At the PBE0 level, Ba2SiO3(CN2) (space group #189) shows a volume of 19 Å³ per atom.

At the DFT (r2SCAN) level, sodium molybdate (space group #227) shows a volumetric mass density of 3.67 g/cc, a decomposition energy ΔEd (compound minus competing phases) of -103 meV per atom and an E_coh per atom of 4.97 eV per atom. In experiments on it, the density is 3.6 g/cm³ (cubic, H1_1 type).

According to r²SCAN+rVV10, LiGaSiSe4(211) (space group #82) has a surface energy of 0.7 J/m².

According to DFT (r2SCAN), LiAl3(001) (space group #139) has a surface energy of 0.9 J/m².

According to r²SCAN with the gap of HSE06, with independent particles, AgCu2TaSe4 (space group #111) (gap: HSE06, wavelength: 193, period: 100, width: 30, height: 150) has a film RI at 193 nm of 2.27 and an Im(ñ) of the film at 193 nm of 1.10.

At the r²SCAN+rVV10 level, Tl2Cd3Te4 (space group #62) shows a volumetric mass density of 6.95 g/cc, a decomposition energy ΔEd (compound minus competing phases) of 31 meV per atom and an E_coh per atom of 2.51 eV per atom.

According to hybrid DFT (HSE06), NaBaH3 (space group #62) has a volume of 17 Å³ per atom.

At the hybrid DFT (HSE06) level, PbSe4 (space group #19) (level: amset-hse06, length: 12, thickness: 3, oxide: 0.7, gates: 2, supply: 0.6, off: -8) shows a polar optical phonon scattering rate (lower of the electron and hole values) of 69.7 per ps.

According to DFT (r2SCAN), W2Si3O12 (space group #198) has a ΔEf of -2.6 eV per atom.

According to DFT (r2SCAN), FeNi (space group I41/amd) has a maximum local moment m_max of 3.02 Bohr magnetons, a magnetization of 1.91 T, a magnitude of the spin polarisation of the Fermi-level density of states of 68 % and a lowest energy among non-FM spin configurations, referenced to FM of 107 meV per magnetic atom. As measured, FeNi (alloy, Fm-3m) has an ordered moment of 2.6 μB (for Fe, neutron diffuse scattering). As measured, FeNi (Fm-3m) has a saturation magnetisation of 1.6 T (nominal composition, typical value).

At the hybrid DFT (HSE06) level, Li3BaSrNbN4 (space group Cc) shows a calculated VBM–CBM gap of 3.2 eV.

According to Boltzmann equation in r²SCAN, Cu2BeSiS4 (space group Pmn21) (temperature: 300) has an average lattice thermal conductivity at 300 K (r2SCAN) of 9.66 W/m·K, a lowest principal lattice thermal conductivity at 300 K from the phonon Boltzmann equation with r2SCAN force constants of 8.37 W/m·K, a ratio of maximum to minimum directional lattice thermal conductivity at 300 K from the Boltzmann transport equation with the r2SCAN functional of 1.26, a mean phonon Γ/ω (r2SCAN, 300 K) of 1.9 % and a fractional contribution of intermode tunnelling to κph at T = 300 K from the phonon Boltzmann equation in r2SCAN of 1.81 %.

According to DFT (r2SCAN), KBaMgGaSe4 (space group I-4) has a volumetric mass density of 4.19 g/cc and an E_coh per atom of 3.67 eV per atom.

According to hybrid DFT (HSE06), KAg3Sn4Ge3Si3As12 (space group #146) has a calculated minimum direct energy gap of 0.65 eV.

According to DFT (r2SCAN), 4H-germanium has a calculated VBM–CBM gap of 0.2 eV.

According to r²SCAN+U, Ag3Cu8AuO6(20-3) (space group #12) has a surface energy of 0.4 J/m².

According to DFT (r2SCAN), AgPdO3 (space group Cmmm) has a volumetric mass density of 7.40 g/cc, an E_coh per atom of 3.46 eV per atom and a density of states at the Fermi level of 0.411 per eV per atom.

According to DFT (r2SCAN), the (114) surface of CsZn2As2 (space group I4/mmm) has a surface energy of 0.4 J/m².

At the Boltzmann equation in PET-MAD, on a structure that the potential relaxed and DFT didn't level, CsScBr4 (space group #14) (temperature: 300) shows a mean phonon thermal conductivity κph at 300 K from the Peierls-Boltzmann equation with a learned interatomic potential of 0.28 W/m·K, a lattice contribution to the thermal conductivity at 300 K, maximum over all directions (Boltzmann transport, machine-learnt potential) of 0.44 W/m·K, a κL along the lowest-κ direction at 300 K (MLIP, BTE) of 0.15 W/m·K, a MLIP-based Boltzmann-transport lattice thermal conductivity anisotropy (highest/lowest direction) at 300 K of 3.00, an average lattice thermal conductivity without isotope scattering at 300 K from the Boltzmann transport equation with a machine-learned interatomic potential of 0.28 W/m·K and an average phonon broadening relative to mode frequency at 300 K from the BTE with a machine-learning force field of 6.74 %.

According to DFT (r2SCAN), Cu3Au3Ta2Te8 (space group #160) (temperature: 300) has a c-axis lattice thermal conductivity at 300 K from the Boltzmann transport equation with r2SCAN of 1.84 W/m·K.

According to r²SCAN+rVV10, ordered InAs0.25P0.75 (space group #31) has a volumetric mass density of 4.99 g/cc, a decomposition energy ΔEd (compound minus competing phases) of 7 meV per atom and an E_coh per atom of 3.38 eV per atom.

At the Boltzmann equation in r²SCAN level, Ag2CdGeS4 (space group #33) shows a fractional contribution of intermode tunnelling to κph at T = 300 K from the phonon Boltzmann equation in r2SCAN of 30.15 %, a ratio of maximum to minimum directional lattice thermal conductivity at 300 K from the Boltzmann transport equation with the r2SCAN functional of 1.24, a lowest principal lattice thermal conductivity at 300 K from the phonon Boltzmann equation with r2SCAN force constants of 0.46 W/m·K, an average relative linewidth ⟨Γ/ω⟩ at 300 K from the r2SCAN phonon Boltzmann equation of 5.39 % and a direction-averaged lattice contribution to the thermal conductivity at 300 K from Boltzmann transport theory at the r2SCAN level of 0.51 W/m·K.

According to DD-r²SCANH with spin-orbit coupling, Hg2WO4 (space group C2/c) has a calculated VBM–CBM gap of 3.5 eV.

At the DFT (r2SCAN) level, lanthanum platinum borocarbide (space group #139) shows an electrical resistivity due to phonon scattering at 300 K in the direction of highest conductivity, calculated with r²SCAN of 30.35 μΩ cm, a resistivity anisotropy ρ_max/ρ_min (r2SCAN) of 1.10, a r2SCAN electron-phonon resistivity at 77 K in the Ziman approximation of 4.13 μΩ cm, a temperature coefficient of the phonon-limited resistivity at 300 K in r2SCAN of 0.408 % per K, an electron transport lifetime τtr at 300 K (Drude model, r2SCAN) of 6.3 fs and a plasma energy ħω_p (r2SCAN) of 4.89 eV.